{"compound": "palladium", "space_group": "Fm-3m, No. 225", "method": "r2SCAN", "volume [Å³ per atom]": 15, "experimental value": "volume = 14.75 Å³/atom (diffraction)"}
{"compound": "lithium gallium oxide", "space_group": "Imma, No. 74", "method": "PBEsol", "volume [Å³ per atom]": 9, "experimental value": "LiGaO2 (Pna21): volume = 10.75 Å³/atom (diffraction)"}
{"compound": "CuAgO4", "space_group": "Amm2, No. 38", "method": "PET-MAD-S 1.6 (machine-learned potential)", "volume [Å³ per atom]": 11}
{"compound": "CsSb2Se4", "space_group": "P-1, No. 2", "system": "+3% (001) biaxial strain", "method": "PBE+D3(BJ)", "volume [Å³ per atom]": 31}
{"compound": "Hf2SiGe", "space_group": "Pmmm, No. 47", "method": "PBEsol", "volume [Å³ per atom]": 18}
{"compound": "TlGaCu2S4", "space_group": "I-4, No. 82", "method": "PBE", "volume [Å³ per atom]": 21}
{"compound": "hafnium zirconate", "space_group": "P2_1, No. 4", "method": "MACE-MPA-0 (machine-learned potential)", "volume [Å³ per atom]": 12}
{"compound": "BiO2", "space_group": "P42/mnm", "method": "rev-vdW-DF2", "volume [Å³ per atom]": 16, "experimental value": "BiO2 (P21/m): volume = 23.80 Å³/atom (298 K, diffraction)"}
{"compound": "InAgPBr", "space_group": "P2/m, No. 10", "system": "under an applied pressure of 6 GPa", "method": "PBEsol", "volume [Å³ per atom]": 20}
{"compound": "Ni4PtMnFe2", "space_group": "Pmm2, No. 25", "method": "PET-OMat-S (machine-learned potential)", "remark": "not the ground state", "volume [Å³ per atom]": 12}
{"compound": "Ga5Al2P2As5", "space_group": "R3m", "method": "PBEsol", "volume [Å³ per atom]": 22}
{"compound": "Co2Mn", "space_group": "Fd-3m, No. 227", "method": "PET-OMat-S (machine-learned potential)", "volume [Å³ per atom]": 12}
{"compound": "PtRuCo6C2", "space_group": "P4/mmm, No. 123", "method": "PBEsol", "volume [Å³ per atom]": 10}
{"compound": "MoSeTe", "space_group": "P-6m2", "system": "+1.2% biaxial strain in the (0001) plane", "method": "rev-vdW-DF2", "volume [Å³ per atom]": 23}
{"compound": "Fe4GeSi3", "space_group": "R3, No. 146", "system": "+1% (0001) biaxial strain", "method": "PBE", "volume [Å³ per atom]": 12}
{"compound": "alpha-tungsten silicide", "method": "PBE", "volume [Å³ per atom]": 14, "experimental value": "volume = 13.48 Å³/atom (diffraction)"}
{"compound": "RbLiSO", "space_group": "P3m1", "method": "PBEsol", "volume [Å³ per atom]": 22}
{"compound": "wurtzite aluminium nitride", "method": "revPBE", "volume [Å³ per atom]": 11, "experimental value": "volume = 10.43 Å³/atom (diffraction)"}
{"compound": "Mg2SSe", "space_group": "P-4m2, No. 115", "system": "uniaxial strain ∥ [001]: -1.6%", "method": "SevenNet-l3i5 (machine-learned potential)", "volume [Å³ per atom]": 25}
{"compound": "AlGa3O6", "space_group": "R3, No. 146", "system": "uniaxial strain ∥ [11-20]: +1.2%", "method": "PBEsol", "volume [Å³ per atom]": 9}
{"compound": "normal spinel magnesium orthostannate", "method": "PBEsol", "volume [Å³ per atom]": 11}
{"compound": "rutile tantalum(IV) oxide", "method": "PW91", "volume [Å³ per atom]": 12, "experimental value": "TaO2 (I41/a): volume = 11.31 Å³/atom (diffraction)"}
{"compound": "Al5Cu4Au", "space_group": "C2/m, No. 12", "method": "PBE", "volume [Å³ per atom]": 15}
{"compound": "EuH2", "space_group": "Fm-3m", "method": "PBEsol", "volume [Å³ per atom]": 14, "experimental value": "EuH2 (Pnma): volume = 14.20 Å³/atom (diffraction)"}